1. SrS2 (space group I4/mcm), start: r²SCAN: G0W0 from r2SCAN least direct gap by G0W0 from r2SCAN 3.73 eV, excess of the least direct gap over the band gap by G0W0 from r2SCAN 0.60 eV
2. Zn(OH)2 (space group P212121), start: r²SCAN: G0W0 from r2SCAN least direct gap by G0W0 from r2SCAN 6.06 eV, excess of the least direct gap over the band gap by G0W0 from r2SCAN 0.00 eV
3. rhombohedral SnZrBr6 (space group #148), start: r²SCAN: G0W0 from r2SCAN least direct gap by G0W0 from r2SCAN 3.19 eV, excess of the least direct gap over the band gap by G0W0 from r2SCAN 0.20 eV
4. monoclinic V2TaSbO10 (space group #14), start: r²SCAN: G0W0 from r2SCAN least direct gap by G0W0 from r2SCAN 4.60 eV, excess of the least direct gap over the band gap by G0W0 from r2SCAN 0.00 eV
5. Ba2YTaO6 (space group Fm-3m): G0W0 from r2SCAN least direct gap by G0W0 from r2SCAN 5.53 eV, excess of the least direct gap over the band gap by G0W0 from r2SCAN 0.00 eV; vs observed: band gap 4.6 eV (powder, diffuse reflectance)
6. monoclinic Na2NO3I (space group #13): G0W0 from r2SCAN least direct gap by G0W0 from r2SCAN 6.01 eV, excess of the least direct gap over the band gap by G0W0 from r2SCAN 0.09 eV
7. GaAl3O6 (space group R3): G0W0 from r2SCAN least direct gap by G0W0 from r2SCAN 8.26 eV, excess of the least direct gap over the band gap by G0W0 from r2SCAN 0.08 eV; vs observed: GaAl3O6 (alloy, R-3c): band gap 7.88 eV (film, XPS energy-loss onset)
8. tetragonal AlCdBSe4 (space group #82): G0W0 from r2SCAN least direct gap by G0W0 from r2SCAN 3.58 eV, excess of the least direct gap over the band gap by G0W0 from r2SCAN 0.00 eV
9. scheelite-type BaWO4 (space group I41/a), start: r²SCAN: G0W0 from r2SCAN least direct gap by G0W0 from r2SCAN 7.42 eV, excess of the least direct gap over the band gap by G0W0 from r2SCAN 0.06 eV
10. KZnP (space group P63/mmc), start: r²SCAN: G0W0 from r2SCAN least direct gap by G0W0 from r2SCAN 1.99 eV, excess of the least direct gap over the band gap by G0W0 from r2SCAN 0.00 eV
11. monoclinic Ac2As2O7 (space group #6): G0W0 from r2SCAN least direct gap by G0W0 from r2SCAN 5.75 eV, excess of the least direct gap over the band gap by G0W0 from r2SCAN 0.20 eV
12. rhombohedral BaHfB2O6 (space group #148): G0W0 from r2SCAN least direct gap by G0W0 from r2SCAN 7.75 eV, excess of the least direct gap over the band gap by G0W0 from r2SCAN 0.00 eV